Calculated properties

| compound | space group | case | theory | remark | result | measured |
|---|---|---|---|---|---|---|
| rutile-type silicon dioxide | - | - | B3LYP | - | calculated band-gap energy 7.46 eV | optical gap = 8.75 eV (single crystal, 290 K, optical absorption threshold) |
| zincblende aluminum arsenide | - | -0.75% biaxial strain in the (001) plane | PBE | - | calculated smallest valence-to-conduction band gap at the same k-point 1.802 eV | unstrained AlAs (F-43m): smallest direct gap = 2.9 eV (300 K) |
| MgSn3O4 | P4mm | - | rev-vdW-DF2 | without LO-TO splitting | highest phonon wavenumber at q = 0 (without LO–TO splitting) 625 cm-1 | - |
| MgCd₃O₄ (magnesium cadmium oxide) | P3m1 | - | PBEsol | - | V/N 15.2 Å3/atom | - |
| SnSi₃C₄ | P3m1 | +3% biaxial strain in the (0001) plane, other dimensions held | PBEsol | - | E_strained − E_unstrained 30.70 meV per atom; half-trace of the in-plane stress tensor (compression negative) 13.15 GPa | - |
| TiWSi4 | Amm2 | - | PBEsol | doubtful: it includes the strain energy of another functional's geometry | ΔE_f -0.33 eV/atom | - |
| HfNb₂CN₂ | Imm2 | +2.4% uniaxial strain along [010] | PET-MAD-S 1.6 (machine-learned potential) | - | V/N 11.5 Å3/atom | - |
| half-Heusler TiNiSi | - | +1.6% uniaxial strain along [111] | PBE | doubtful | static k value 28.4 | - |
| LiCdPO4 | I-4 | +0.8% biaxial strain in the (110) plane | MACE-MPA-0 (machine-learned potential) | - | E_strained − E_unstrained 0.438 meV per atom; half-trace of the in-plane stress tensor (compression negative) 0.632 GPa | - |
| intermetallic PbBi | P4/mmm | -3% biaxial strain in the (110) plane | PBEsol | doubtful | E_strained − E_unstrained 4.599 meV per atom | - |
| cubic PbTiO3 | Pm-3m | - | PBEsol | without LO-TO splitting | highest phonon wavenumber at q = 0 (without LO–TO splitting) 486 cm-1 | PbTiO3 (tetragonal, P4mm): highest zone-centre phonon = 794 cm⁻¹ (single crystal, A1(LO3) mode, Raman) |
| GaBNP | P3m1 | on the lattice of AlBNP | rev-vdW-DF2 | - | D(E) averaged from about 0.2 eV below to about 0.2 eV above E_F 0.211 states/eV per atom | - |
| CaZnCd₂F₈ (calcium zinc cadmium fluoride) | Immm | - | PBE | doubtful | harmonic mean of the directional hole effective masses 1.947 m0 | - |
| Mg₃Zn₂O₅ (magnesium zinc oxide) | R-3m | -4.5% biaxial strain in the (0001) plane | r2SCAN | - | harmonic mean of the directional hole effective masses 1.169 m0 | - |
| TaNbIr2 | P4/mmm | - | MACE-MPA-0 (machine-learned potential) | - | min. optical phonon freq. at Γ (imag. as negative) 74.83 cm-1 | - |
| Sn₃Ge₂Si | Cm | -2.4% uniaxial strain along [100] | r2SCAN | - | maximum first-shell bond length around silicon 2.609 Å; average transverse strain 0.480 % | - |
| WMo₄C₅ (tungsten molybdenum carbide) | Amm2 | -1.6% biaxial strain in the (001) plane | MACE-MPA-0 (machine-learned potential) | - | E_strained − E_unstrained 12.55 meV per atom; half-trace of the in-plane stress tensor (compression negative) -12.37 GPa | - |
| BaCaZr₂O₆ (barium calcium zirconium oxide) | Cmcm | - | rigid-ion Morse (force field) | - | V/N 14.0 Å3/atom | - |
| Ruddlesden-Popper Ba2PbO4 | I4/mmm | +5.4% shear strain between [001] and [110] | PBE | doubtful | shortest Ba–X distance (X in the first shell) 2.547 Å; maximum first-shell bond length around barium 2.547 Å | - |
| kesterite CZTSe | I-4 | -2.25% biaxial strain in the (001) plane, other dimensions held | PBE+D3(BJ) | - | calculated band-gap energy 0.00 eV | unstrained Cu2ZnSnSe4 (kesterite, I-4): band gap = 1.0 eV (approximate value) |
| intermetallic FePtNi₂ | Pmm2 | - | LAK | doubtful: it includes the strain energy of another functional's geometry | ΔE_f -0.19 eV/atom | - |
| LiScHf₂O₆ (lithium scandium hafnium oxide) | Pmm2 | - | PW91 | - | V/N 14.0 Å3/atom | - |
| TiSiC2 | P3m1 | +1.5% biaxial strain in the (0001) plane | PBEsol | - | strain perpendicular to the (0001) plane -2.236 % | - |
| SnSi3 | P3m1 | +4.5% shear strain between [11-20] and [0001] | r2SCAN | - | D(E) averaged from about 0.4 eV below to about 0.4 eV above E_F 0.148 states/eV per atom; E_strained − E_unstrained 5.765 meV per atom; shear stress τ 1.748 GPa | - |
| Ti₆CN₅ | P2/m | +2.4% biaxial strain in the (001) plane | r2SCAN | - | calculated band-gap energy 0.00 eV | - |
| Ge₃C₅ | Cm | - | GFN1-xTB (tight binding) | - | min. optical phonon freq. at Γ (imag. as negative) -196.8 cm-1 | - |
| Ba3ZrNb2O9 | P4/mmm | - | PW91 | doubtful: it includes the strain energy of another functional's geometry | ΔE_f -3.17 eV/atom | - |
| In₂Al₃AsSb₄ | Imm2 | - | rSCAN | - | harmonic mean of the directional hole effective masses 0.125 m0 | - |
| intermetallic CoAl₃ | P4/mmm | - | EAM (force field) | - | min. optical phonon freq. at Γ (imag. as negative) 148.5 cm-1 | - |
| lithium orthotitanate | Cmcm | - | PBE | - | maximum first-shell bond length around titanium 1.841 Å | - |
| Al2PAs | Pm | - | PBE | - | min. optical phonon freq. at Γ (imag. as negative) 72.43 cm-1; average electronic part of the relative permittivity 8.796; zero-frequency electronic refractive index (directional average) 2.966 | - |
| Ti₂V₂Si₃Ge | Pm | -1.2% uniaxial strain along [100] | r2SCAN | - | lattice parameter along the a axis 4.848 Å; unit cell dimension b 3.649 Å; lattice constant c 6.384 Å; mass density 5.214 g/cm³; mean NN distance 2.452 Å; shortest Ti–X distance (X in the first shell) 2.477 Å | - |